compound & space group & case & method & remark & result & measured \\
\hline
SnSi5Ge6 & C2 & - & GFN1-xTB (tight binding) & - & theoretical largest eigenvalue gap in the neighborhood of the Fermi level 0.371 eV; theoretical occupied-unoccupied gap 0.371 eV & - \\
Ir2PtNiSi4 & Pm & Ir-site Zn (next to 2 Ir, 2 Ni and 6 Si), 1 in 8 & GGA-PBEsol & - & lattice constant a 5.383 Å; lattice parameter b 3.451 Å; c 5.962 Å; mean dopant–neighbour distance over the 10 closest atoms 2.583 Å; per-atom volume change ΔV/V_0 -0.350 % & - \\
ordered GeS1.5Se0.5 & P1 & - & GGA-PBEsol & - & largest normal-mode wavenumber at the simulation cell's Brillouin-zone center 393.2 cm-1 & - \\
Al2NP & P3m1 & (11-20) surface, 10.5 Å film & r²SCAN & - & EA 3.85 eV & - \\
TiMo3S8 & P-6m2 & neutral Mo vacancy (site 1 of 2), 36-atom cell & r²SCAN & - & N(E) within ~0.4 eV of E_F 0.316 states/eV per atom & - \\
α-CdSO4 & - & (100) slab, 6.6 Å film & r2SCAN+D4 & - & ionization potential (IP) 7.99 eV & - \\
BiRuO3 & R3c & (11-20) slab, 5.8 Å film & RPBE & - & theoretical electronic band gap 0.00 eV & - \\
Zr3SiO8 & Cmmm & neutral O vacancy (next to 3 Zr), 24-atom cell, from the pure elements & GGA-PBEsol & - & energy of formation 6.30 eV & - \\
ordered Mg0.5Zn0.5Br2 & P2/m & two-dimensional crystal, 2 layers & PBE+D3(BJ) & - & cleaving energy 0.22 J/m2 & - \\
bcc Co & - & - & GGA-PBE & - & N(E) within ~0.4 eV of E_F 1.440 states/eV per atom; spin polarization near the Fermi level -79.22 %; C11 182.3 GPa; C12 211.2 GPa; C44 130.7 GPa; largest local magnetic moment (spin contribution) 1.760 μB & Co (Im-3m): ordered moment = 1.7 μB (film, for Co) \\
ordered Hf0.5Ti0.5GeTe4 & - & two-dimensional crystal & r²SCAN & - & EA 4.12 eV & - \\
ordered InP0.2As0.8 & I-4m2 & (100) slab, 8.7 Å film & GGA-PBE & - & E_surf 0.46 J/m2 & - \\
Fe3Co2 & Fmmm & (010) surface, 7.9 Å film & GGA-PBEsol & - & magnetic moment 2.23 Bohr magnetons per atom & - \\
ordered In0.5Ga0.25Al0.25N & Cm & - & GGA-PBE & - & mean bond length at the Ga site for 4-fold coordination 2.002 Å; mean bond length at the In site for 4-fold coordination 2.152 Å & - \\
L12 AgAu3 & - & Ag-site Cu, 1 in 8 & GGA-PBEsol & - & N(E) within ~0.4 eV of E_F 0.290 states/eV per atom & - \\
InTe & Fm-3m & (001) slab, 12.3 Å film & PET-OMAD-S (machine-learned potential) & - & E_surf 0.19 J/m2 & - \\
CoNiSi2 & P21 & (001) surface, 17.9 Å film & GGA-PBE & - & mean nearest-neighbour distance 2.322 Å; slab thickness d between the centres of the outermost atoms 16.42 Å; minimum atomic pair distance r_min 2.282 Å & - \\
Zn2PI & - & neutral I vacancy in a sheet, 36-atom cell, from the pure elements & PET-OMat-S (machine-learned potential) & - & energy of formation 2.50 eV & - \\
TiWGe & P-62m & (10-10) slab, 12.1 Å film & GGA-PBE & doubtful: it includes the strain energy of another functional's geometry & E_surf 2.08 J/m2 & - \\
GaAl2As3 & Imm2 & (100) surface, 4.1 Å film & GGA-PBE & - & E_surf 0.53 J/m2 & - \\
beta-PtI2 & P21/c & - & r²SCAN & doubtful: it includes the strain energy of another functional's geometry & formation energy per atom -0.36 eV per atom & PtI2 (phase not stated): formation enthalpy = -16.7 kJ/mol (298 K) \\
VNiSi & F-43m & - & GGA-PBEsol & - & wavenumber of the lowest-lying optical phonon at the Brillouin zone centre (negative if imaginary) 283.3 cm-1 & - \\
B1 NaBr & - & - & HSE & - & theoretical electronic band gap 5.28 eV & band gap = 7.5 eV (rock-salt, approximate) \\
ordered Ta0.75Nb0.25 & Fm-3m & Ta-site W (next to 4 Nb and 4 Ta), 1 in 24 & optB88-vdW & doubtful: it includes the strain energy of another functional's geometry & energy of substitution -0.13 eV & - \\
Mg3ZnCd2S3Se3 & Cm & - & GGA-PBE & - & average electron effective mass 0.17 m_e & - \\
Pb3SSeTe & Imm2 & (010) slab, 6.3 Å film & GGA-PBE & - & ionization potential (IP) 4.48 eV & - \\
stishovite (SiO2) & P42/mnm & (110) slab, 11.9 Å film & r²SCAN & - & EA 3.54 eV & SiO2 (phase not stated): electron affinity = 0.9 eV \\
AgInTe2 chalcopyrite & - & - & WC & - & bulk modulus K 44 GPa & bulk modulus = 34.01 GPa (powder) \\
Fe3CoB4 & Pm & - & r²SCAN & - & N(E) within ~0.4 eV of E_F 0.601 states/eV per atom; spin polarization near the Fermi level -32.82 %; largest local magnetic moment (spin contribution) 1.971 μB & - \\
BiYO3 & P3m1 & (11-20) surface, 3.8 Å film & GGA-PBE & - & ionization potential (IP) 5.40 eV & - \\
RuCoAl2 & P4/mmm & (110) slab, 6.2 Å film & GGA-PBEsol & - & N(E) within ~0.2 eV of E_F 0.956 states/eV per atom; spin polarization near the Fermi level -36.42 %; largest local magnetic moment (spin contribution) 0.601 μB & - \\
Bi3SbSeTe5 & Cm & (010) slab, 8.6 Å film & GGA-PBEsol & - & EA 4.17 eV & - \\